Simulation summary

HSE06+D3 predicts that germane (I-43m, cubic) (remark: doubtful: two programs disagree under rev-vdW-DF2) has a theoretical electronic band gap of 7.60 eV.
WC predicts that LuTaN2O (Ima2) (remark: doubtful: it includes the strain energy of another functional's geometry) has a ΔE_f of -2.20 eV atom⁻¹.
DFT-r2SCAN predicts that lithium oxide (Pnma, orthorhombic) has a volume of 7.6 Å3/atom. In the lab, Li2O (Fm-3m) shows a volume of 8.18 Å³/atom (diffraction).
optB86b-vdW predicts that Mn2NiPt9 (P-3m1, trigonal) has a near-Fermi-level density of states (DOS, window half-width ≈ 0.4 eV) of 1.092 states/eV per atom, a spin polarization near E_F of 1.81 % and a largest local magnetic moment (spin contribution) of 3.632 μB.
r2SCAN+SOC gives Pd10ZnIn (C2/m, monoclinic) a near-Fermi-level density of states (DOS, window half-width ≈ 0.4 eV) of 0.988 states/eV per atom.
DFT (LDA) predicts that SnSeS (P2/m, monoclinic) has a volume of 23.7 Å3/atom.
HSE06+BSE gives K3F2Cl (P-3m1) a lowest direct exciton binding energy of 1.081 eV, a photon energy of the first optically allowed exciton resonance of 5.097 eV and a refractive index at 589 nm including excitonic effects of 1.582.
DFT-r2SCAN gives Na3Ba3AsSb2 (P-62m, hexagonal) (remark: without LO-TO splitting) a maximum zone-center phonon frequency (no LO-TO splitting) of 175 cm-1.
DFT-r2SCAN predicts that InGa3P3Sb (P3m1) (on the lattice of InGa3As3Sb) (remark: without LO-TO splitting) has a maximum zone-center phonon frequency (no LO-TO splitting) of 327 cm-1.
SCAN gives PbCdSTe (P3m1) an electron effective mass of 0.42 mₑ.
AM05 gives CaNi2P4 (I4/mmm, tetragonal) a near-Fermi-level density of states (DOS, window half-width ≈ 0.2 eV) of 0.277 states/eV per atom.
DFT-r2SCAN predicts that β-cristobalite-type germanium dioxide (I-42d, tetragonal) (+3% biaxial strain in the (001) plane, other dimensions held) has a ΔE vs. the undeformed cell of 3.622 meV atom⁻¹ and a half-trace of the in-plane stress tensor (compression negative) of 1.580 GPa.
r2SCAN+SOC gives Ca6SiGeO2 (Imm2, orthorhombic) (at 2 GPa) a volume of 20.2 Å3/atom.
DFT-r2SCAN gives Cu2CdSiSe4 (Pmn21, orthorhombic) (-1% uniaxial strain along [100]) a volume of 22.3 Å3/atom.
DFT-r2SCAN predicts that AgSc2In (Pmmm, orthorhombic) has a ΔE_f of -0.44 eV atom⁻¹.
DFT-PBEsol predicts that Mo2Nb3N5 (P-6m2, hexagonal) has a volumetric mass density of 8.667 g/cm³, a mean nearest-neighbour distance of 2.192 Å, a cell length a of 2.907 Å, a c lattice constant of 14.16 Å and a Mo-site bond length averaged over the 6 nearest neighbours of 2.176 Å.